{"formula": "Ba2AcSbO6", "sg": "R-3, rhombohedral", "xc": "the Bethe-Salpeter equation (on r2SCAN's bands)", "BSE-calculated electron–hole binding energy of the lowest-lying spin-singlet exciton [eV]": 0.689, "first bright exciton energy above S_1 [meV]": 448, "total oscillator strength of the lowest bright exciton [per nm³]": 4.44, "lowest bright exciton oscillator strength for optimally polarised light [per nm³]": 6.7, "singlet–triplet exchange splitting of the lowest exciton [meV]": 237.1}
{"formula": "Hg3Ta2O2F8", "sg": "P-1, triclinic", "xc": "HSE06", "computed electronic band gap [eV]": 2.2}
{"formula": "WMoSe4", "sg": "Pmma, orthorhombic", "xc": "r2SCAN+D4", "magnetic moment per atom [μB per atom]": 0.0}
{"formula": "Li2B3N3Br2", "sg": "P321", "xc": "HSE06", "computed electronic band gap [eV]": 5.0}
{"formula": "PbTeO3", "sg": "P21/c, monoclinic", "xc": "rev-vdW-DF2", "exfoliation energy [meV Å⁻²]": 22.6}
{"formula": "ErGa2", "sg": "P6/mmm, hexagonal", "xc": "r2SCAN", "volume [Å³ per atom]": 20, "lab value": "volume = 20.26 Å³/atom (diffraction)"}
{"formula": "LaMg2Si2H", "sg": "P4/mmm, tetragonal", "xc": "r2SCAN", "ΔE_f [eV per atom]": -0.5}
{"formula": "Sc3AsO6", "sg": "I213, cubic", "xc": "r2SCAN+D4", "static k value": 18}
{"formula": "KNaTe", "sg": "P63mc", "xc": "r2SCAN", "crystallographic density D_x [g/cc]": 3.16, "decomposition energy (negative if stable) [meV/atom]": 40, "cohesive energy E_c [eV per atom]": 2.57}
{"formula": "GaCl3", "sg": "C2/m", "xc": "HSE06", "computed direct gap E_g^dir [eV]": 5.65}
{"formula": "PtTiO4", "sg": "I41md, tetragonal", "xc": "DD-r2SCANH with spin-orbit coupling", "energy by which the lowest direct gap exceeds the band gap with the DD-r2SCANH functional [eV]": 0.04}
{"formula": "TlCuPdSe5", "sg": "P21/m, monoclinic", "xc": "HSE06", "computed direct gap E_g^dir [eV]": 1.53}
{"formula": "rhombohedral PbZrO3", "sg": "R3c, rhombohedral", "xc": "at 0 K, r2SCAN", "maximum clamped Pockels coefficient r^S [pm/V]": 14.16, "largest n³r at constant strain [pm/V]": 175.9, "constant-strain n³r normalised by the permittivity along the field for the most favourable direction [pm/V]": 4.71}
{"formula": "CsZnSiTe3", "sg": "C2/m, monoclinic", "xc": "PBEsol", "crystallographic density D_x [g/cc]": 5.04}
{"formula": "wurtzite-stannite Cu2CdSiS4", "xc": "HSE06", "computed electronic band gap [eV]": 2.3, "lab value": "band gap = 2.45 eV (orthorhombic)"}
{"formula": "MgPd2In2", "sg": "P-3m1, trigonal", "xc": "r2SCAN+rVV10", "volume [Å³ per atom]": 19}
{"formula": "BiTaO4", "sg": "P2/c, monoclinic", "xc": "r2SCAN, on the structure from HSE06, of the electrons alone, at long wavelengths", "n (r²SCAN)": 2.390, "r²SCAN-calculated refractive index anisotropy Δn": 0.196}
{"formula": "MgIn2", "sg": "Cmmm, orthorhombic", "xc": "r2SCAN with the coupling to phonons", "linear specific heat coefficient at the r2SCAN level [mJ/(mol K²)]": 4.20}
{"formula": "LaMgGeH", "sg": "P-6m2", "xc": "r2SCAN", "volume [Å³ per atom]": 19}
{"formula": "ZrCoH6", "sg": "F-43m, cubic", "xc": "r2SCAN", "volume [Å³ per atom]": 7}
{"formula": "CaSiN2", "sg": "Pca21, orthorhombic", "xc": "r2SCAN+rVV10", "ΔE_f [eV per atom]": -1.5}
{"formula": "Li3Ge4Br11", "sg": "C2, monoclinic", "xc": "r2SCAN+D4", "magnetic moment per atom [μB per atom]": 0.0}
{"formula": "FeSi-type RhSn", "xc": "r2SCAN", "RMS Fermi velocity v_F,rms [10⁵ m/s]": 3.20}
{"formula": "AgAsSe2", "sg": "R-3m, rhombohedral", "xc": "r2SCAN+rVV10", "computed electronic band gap [eV]": 0.1, "lab value": "AgAsSe2 (rocksalt (B1), Fm-3m): band gap = 0.9 eV"}
{"formula": "TlPbI3", "sg": "Cmcm, orthorhombic", "xc": "r2SCAN+rVV10", "magnetic moment per atom [μB per atom]": 0.0}
{"formula": "Ca2HgN", "sg": "P-3m1, trigonal", "case": "wavelength: 1550, thickness: 10", "xc": "PBEsol", "CIELAB a*": 18, "CIE 1976 colour parameter b*": 1, "chroma C*": 18, "solar absorptivity of a planar surface [%]": 52, "visible light transmittance of a film 10 nm thick [%]": 47, "hyperbolic window width ΔE [eV]": 0.86}
{"formula": "Sc3CoC4", "sg": "Immm, orthorhombic", "xc": "r2SCAN", "maximum atomic magnetic moment μ_max [μB]": 0.56, "magnetization [T]": 0.00, "spin polarization ratio at the Fermi energy (absolute value) [%]": 0.0, "energy gain of the FM state over the most stable alternative spin configuration [meV per magnetic atom]": -6}
{"formula": "CrTeCl", "sg": "P3m1, trigonal", "xc": "r2SCAN+rVV10", "ΔE_f [eV per atom]": -0.9}
{"formula": "GeTe", "sg": "P41", "case": "no spin", "xc": "r2SCAN+rVV10", "crystallographic density D_x [g/cc]": 6.20, "cohesive energy E_c [eV per atom]": 3.32, "lab value": "GeTe (R3m): density = 6.19 g/cm³ (298 K), cohesive energy = 3.05 eV per atom (heats of formation)"}
{"formula": "NaPdAs", "sg": "Cmcm, orthorhombic", "xc": "r2SCAN", "magnetic moment per atom [μB per atom]": 0.0}
{"formula": "TlSeH", "sg": "Cmc21", "xc": "r2SCAN", "computed direct gap E_g^dir [eV]": 2.04}
{"formula": "LaIrAs", "sg": "I41md, tetragonal", "xc": "r2SCAN", "ΔE_f [eV per atom]": -1.2}